Crystal  Symmetry  lab value  Theory  Bulk modulus B0 [GPa]
ScYO4  Cm  -  PBEsol  170
HfVWSi6  Fmm2  -  PBEsol  180
MoP2  C2/m  MoP2 (Cmc21): bulk modulus = 238 GPa (equation-of-state fit to compression data)  HISS  214
La2Al2Se  R-3m  -  PET-MAD-S 1.6 (machine-learned potential)  61